First-principles data

HSE06@PBE run on alpha-cristobalite GeO2 (P41212), (100) surface, 7.4 Å film finished: theoretical lowest direct bandgap = 4.581 eV; vs measured: bulk GeO2 (rutile, P42/mnm): band gap 4.68 eV
PBE run on thortveitite-type Mg₂As₂O₇ finished: theoretical lowest direct bandgap = 3.048 eV
PBE+D3(BJ) run on rhombohedral LaNaO₂ (R3̄m) finished: theoretical lowest direct bandgap = 4.371 eV
HSE06@PBE run on monoclinic ZnHg₂CdS₄(010) (Cm), film thickness 8.2 Å finished: theoretical lowest direct bandgap = 2.072 eV
WC run on β-Si₃N₄(0001), film thickness 7.3 Å finished: theoretical lowest direct bandgap = 1.752 eV; vs measured: bulk Si3N4 (γ, spinel, Fd-3m): band gap 5.05 eV (direct)
HSEsol run on rhombohedral Sn₂Pb₃S₂Se₃(112̄0) (R3̄m), film thickness 8.6 Å finished: theoretical lowest direct bandgap = 1.595 eV
PBE+D3(BJ) run on beta-InSe finished: theoretical lowest direct bandgap = 0.369 eV; vs measured: band gap 1.34 eV (as the energy of the lowest free exciton, at 17 K, by optical absorption, on a single crystal)
HSE06@PBE run on rhombohedral InYN₂(112̄0) (R3̄m), film thickness 6.9 Å finished: theoretical lowest direct bandgap = 1.114 eV
HSE06 run on MgZnO2 (R-3m), (11-20) surface, 7.6 Å film finished: theoretical lowest direct bandgap = 2.299 eV; vs measured: MgZnO2 (alloy, P63mc): band gap 4.5 eV (film)
AM05 run on orthorhombic PdTiSi₂(010) (Pmc2₁), film thickness 4.8 Å finished: theoretical lowest direct bandgap = 0.208 eV
HSE06@PBE run on 1T-HfSe2 (P-3m1) finished: theoretical lowest direct bandgap = 2.262 eV; vs measured: smallest direct gap 2.02 eV (1T, reflectivity)
PBEsol run on orthorhombic AlIn₂P₃ (Imm2) finished: theoretical lowest direct bandgap = 1.274 eV